Compound & Symmetry & System & Functional & Remark & Theoretical band gap [eV] & experimental value \\
\hline
PbGeBiAs & R3m & - & LDA & - & 0.0 & - \\
PbSi7C8 & P3m1 & +0.75% uniaxial strain along [0001] & GFN1-xTB (tight binding) & - & 1.5 & - \\
In3GaTe2Se2 & P3m1 & - & B3LYP & - & 1.0 & - \\
mercury sulfide & P6_3mc & - & HSE06 & - & 0.4 & HgS (phase not stated): band gap 2.0 eV (pigment vermilion) \\
ordered Mg0.5Zn0.5Te & P3m1 & - & LDA & - & 1.5 & - \\
YIn4N5 & I4/m & - & WC & - & 0.5 & - \\
NiSi2 & Fm-3m & -2.4% uniaxial strain along [001] & TPSS & - & 0.0 & - \\
WMo2AlN4 & Cm & +1.5% biaxial strain parallel to (001) & PBE & - & 0.0 & - \\
ordered AlSe0.75S0.25 & - & nanosheet & r2SCAN & - & 2.3 & - \\
LuAP & P6_3/mmc & -1.5% biaxial strain parallel to (10-10) & r2SCAN & - & 4.2 & - \\
YSc2In2N5 & Imm2 & - & r2SCAN & - & 1.4 & - \\
LaAgHf2O6 & P4/mmm & at 8 GPa & PBE & - & 1.6 & - \\
Te2SiO6 & P21/c & - & HSE06@PBE & - & 5.0 & - \\
RbGa3 & I-4m2 & ε_biax = +2.4% in the (100) plane, all other strains zero & HSE06@PBE & doubtful: the step to a band edge, which was taken from another method's bands, may not hold here & 0.3 & - \\
ScTi3N4 & Pm-3m & at the lattice parameters of ScAl3N4 & LDA & - & 0.0 & - \\
TaRe2 & I4/mmm & - & PBE & - & 0.0 & - \\
K4PbO4 & P-1 & at 1.5 GPa & HSE06@PBE & - & 3.3 & - \\
rock salt silver bromide & Fm-3m & relaxed from the rocksalt structure & HSE06 & - & 2.0 & band gap 2.5 eV (powder, UV-vis diffuse reflectance) \\
AlB3N3P & Pmm2 & under 4.5 GPa pressure & PBEsol+D3 & - & 1.0 & - \\
LiPbAs & P4_2/mmc & - & r2SCAN & - & 0.0 & - \\
InGa3TeSe3 & P3m1 & - & HSE06+D3(BJ) & - & 0.6 & - \\
FeSb & P63/mmc & spins ferromagnetic & PBE & - & 0.0 & - \\
ordered In0.25Al0.75N & Cm & at the lattice parameters of GaAl3N4 & r2SCAN & - & 3.5 & - \\
Si4Ge3C & P-43m & ε_biax = +3% in the (001) plane, all other strains zero & r2SCAN+rVV10 & - & 0.0 & - \\
LuNiBi & F-43m & at the lattice parameters of LuNiSb & PBE0 & - & 0.9 & - \\
TaNb2AsO10 & Pm & - & PBEsol & - & 1.3 & - \\
Zr2Co2PSb & R3m & under 4.5 GPa pressure & RPBE & - & 1.1 & - \\
ZrWSn2Se4S4 & C2/m & +0.75% biaxial strain parallel to (100) & MS2 & - & 0.0 & - \\
AlB3P4 & P-43m & - & GFN1-xTB (tight binding) & - & 0.5 & - \\
Sc4HfGeSi2O14 & Cm & - & r2SCAN & - & 5.0 & - \\
In3Al2P3As2 & Imm2 & at the lattice parameters of Ga3Al2P3As2 & HSE06 & - & 1.9 & - \\
SbB2N3 & Cm & - & LDA & doubtful: it relaxed to a cell whose proportions differ from the given one's by over 8% & 0.2 & - \\